compound  symmetry  case  experimental value  method  cell volume per atom [Å3/atom]
antiperovskite Mn3InN  Pm-3m  -  -  r2SCAN  13.8
Ti₃ZnO (titanium zinc oxide)  Cmcm  -  -  r²SCAN+rVV10  13.3
Ta₄GaC₂ (tantalum gallium carbide)  Cmcm  -  -  r2SCAN  13.7
Sr4Al6MoO16  I-4m2  -  -  r2SCAN  15.7
Zr5N6  P63/mcm  -  -  r2SCAN  12.9
Sm₃ErO₆ (samarium erbium oxide)  R3̄  -  -  r2SCAN  15.8
Ba₇SrW₈N₂₄ (barium strontium tungsten nitride)  P1  -  -  HSE06  16.6
In₃AlSb₄ (indium aluminum antimonide)  P4̄3m  -  -  r²SCAN+rVV10  33.2
intermetallic Ba₄Cu  Cmce  -  -  r²SCAN+rVV10  53.7
intermetallic Fe₃Ni₂  P4/mmm  -  -  r2SCAN  11.3
RbCeTe₂ (rubidium cerium telluride)  R3̄m  -  volume 39.57 Å³/atom (diffraction)  r²SCAN+rVV10  39.7
Cs2TaNiSe4  C2/c  -  -  r²SCAN+rVV10  32.7
BaLaMgRuO₆  R3  -  -  r2SCAN  12.7
Na₈Tl₇Ni₈(BF₄)F₄₄  P1  -  -  HSE06  14.2
intermetallic LaNi₂Rh₃  P6/mmm  -  -  r2SCAN  16.0
Pt₁₈Sn₁₂Sb₂₄F  P1  treated as non-magnetic  -  r2SCAN  23.4
ZnBeSi₂N₄  Pc  -  -  HSE06  9.3
intermetallic V₂RhIr₅  P4/mmm  -  -  r2SCAN  13.8
MnP-type MoAs  -  -  -  r2SCAN  16.3
VW2O8  C2/m  -  -  r²SCAN+rVV10  14.1
CaFe₄O₆ (calcium iron oxide)  Cmcm  -  volume 10.61 Å³/atom (diffraction)  r2SCAN  10.4
Cu2CdGeTeS3  Cm  -  -  HSE06  22.1
CsK2BS3  Pmmn  -  -  r²SCAN+rVV10  30.5
DyPdGa  Pnma  -  -  r2SCAN  19.4